Calculated properties

CaMg2NSb (P4/mmm)
functional: DFT-LDA
remark: doubtful: the gap is so narrow that the bands may be crossed or inverted
computed minimum vertical band gap: 0.071 eV

Sn5PbS2Se2Te2 (Amm2)
functional: HSE06 hybrid DFT
remark: doubtful: the cell and its end members may not have kept one structure
excess enthalpy over a mechanical mixture of I4mm Pb3SSeTe and I4mm Sn3SSeTe: -4.283 meV per atom

ZrGe (P63/mmc)
functional: GGA-PBEsol
mean atomic volume: 19.8 Å3/atom

PbAl2ZrO6 (P-3m1)
functional: HSE06 hybrid DFT
computed minimum vertical band gap: 2.352 eV

In2Ga5P7 (I-4m2)
functional: HSE03+SOC
computed band-gap energy: 1.87 eV

ordered Hg0.75Zn0.25Se (I-42m)
functional: DFT-LDA
Voigt–Reuss–Hill shear modulus: 18.01 GPa
Hill Young's modulus EH: 49.14 GPa
elastic stiffness constant C11: 73.90 GPa
elastic stiffness constant C12: 53.67 GPa
elastic stiffness constant C13: 53.62 GPa
elastic stiffness constant C33: 73.45 GPa

ordered In0.5Al0.5N (P3m1)
functional: OFR2
mean atomic volume: 13.0 Å3/atom

alpha-FeSi2, under uniaxial strain of -1% in the [001] direction
functional: r2SCAN meta-GGA
remark: without LO-TO splitting
highest Γ-point phonon frequency: 577 cm⁻¹

KInO2 (P63/mmc), (11-20) plane strained biaxially by +1%
functional: r2SCAN+D4
strain energy: 1.732 meV per atom
average in-plane stress (tensile positive): 1.909 GPa

HgZnCdSe3 (Cc), under uniaxial strain of -2% in the [010] direction
functional: Stillinger-Weber (force field)
remark: without LO-TO splitting
highest Γ-point phonon frequency: 312 cm⁻¹

RhGa3 (Pm-3m)
functional: r2SCAN meta-GGA
mean atomic volume: 14.7 Å3/atom
measured: RhGa3 (Cmc21): volume 15.56 Å³/atom (diffraction)

NaLi2Sb (R3m)
functional: PET-OMat-S (machine-learned potential)
bulk modulus B0: 18 GPa

NbSbS (Immm)
functional: GGA-PBEsol
mean atomic volume: 19.6 Å3/atom

Cd3SnSe4 (I-42m)
functional: PET-OMat-S (machine-learned potential)
formation energy: -0.50 eV atom⁻¹

Ru2PtAl3 (Cmmm), at 4.5 GPa
functional: GGA-PBEsol
remark: without LO-TO splitting
highest Γ-point phonon frequency: 364 cm⁻¹

ordered Cs0.5Rb1.5Se (P-4m2)
functional: GGA-PBEsol
elastic stiffness constant C13: 9.59 GPa
elastic stiffness constant C33: 25.60 GPa
elastic stiffness constant C44: 5.36 GPa
polycrystalline Poisson's ratio ν (Hill average): 0.314
longitudinal wave speed cL in a polycrystal: 2.587 km/s
transverse sound velocity vt of the polycrystalline aggregate: 1.347 km/s

LuNi2P2 (P-3m1)
functional: PET-OMat-S (machine-learned potential)
mean atomic volume: 15.3 Å3/atom

VZn3 (P63/mmc)
functional: SCAN+rVV10
remark: doubtful
spin polarisation of the electronic states near the Fermi level: -2.57 %

Ti2SnO6 (P-31m)
functional: M08-SO
computed band-gap energy: 6.77 eV

SrCaSn2Te3S (Pm)
functional: r2SCAN meta-GGA
mean atomic volume: 32.9 Å3/atom

MgAl2O4 spinel (Fd-3m)
functional: DFT-LDA
computed band-gap energy: 5.32 eV

W (P6/mmm)
functional: r2SCAN meta-GGA
lowest Γ-point phonon frequency excluding acoustic modes (imaginary reported as negative): -228.5 cm⁻¹

Fr2Cs2CuBr3 (Cmmm)
functional: GGA-PBEsol
longitudinal wave speed cL in a polycrystal: 1.993 km/s
transverse sound velocity vt of the polycrystalline aggregate: 1.067 km/s
Debye temperature ΘD from the average sound velocity: 97.85 K

Na3Sr3P2Sb (P-62m)
functional: vdW-DF2
mean atomic volume: 28.9 Å3/atom

HgZn2Te3 (C2)
functional: DFT-LDA
remark: doubtful: the gap is so narrow that the bands may be inverted
harmonic mean of the directional hole effective masses: 0.296 m0

ScGaAl2N4 (Cmmm)
functional: r2SCAN meta-GGA
largest Ga–ligand distance in the first coordination shell: 2.080 Å

Na2TlCl3 (Immm)
functional: HSE06 hybrid DFT
Debye temperature ΘD from the average sound velocity: 173.8 K

InGa3Al4P8 (R3m)
functional: DFT-LDA
mean atomic volume: 20.5 Å3/atom

W2TiMoTe8 (Pmm2)
functional: r2SCAN+rVV10
lattice parameter along the a axis: 3.574 Å
lattice parameter b: 14.05 Å
c lattice constant: 6.230 Å
theoretical density: 8.136 g/cc
nearest-neighbor distance averaged over all atoms: 2.729 Å

TaTiMoS6 (P3m1)
functional: PBEsol+DMFT
largest paramagnetic-state d-shell local moment at long times: 0.041 μ_B
max. d-shell μ_inst: 1.744 μ_B
QP mass enhancement: 1.010

BaCaAu2Sb2 (P-3m1)
functional: HSE06 hybrid DFT
Voigt–Reuss–Hill shear modulus: 30.96 GPa
Hill Young's modulus EH: 77.54 GPa
elastic stiffness constant C11: 131.2 GPa
elastic stiffness constant C12: 50.51 GPa
elastic stiffness constant C13: 22.91 GPa
elastic stiffness constant C33: 60.29 GPa

CdMgSSe (R3m)
functional: r2SCAN meta-GGA
formation energy: -1.18 eV atom⁻¹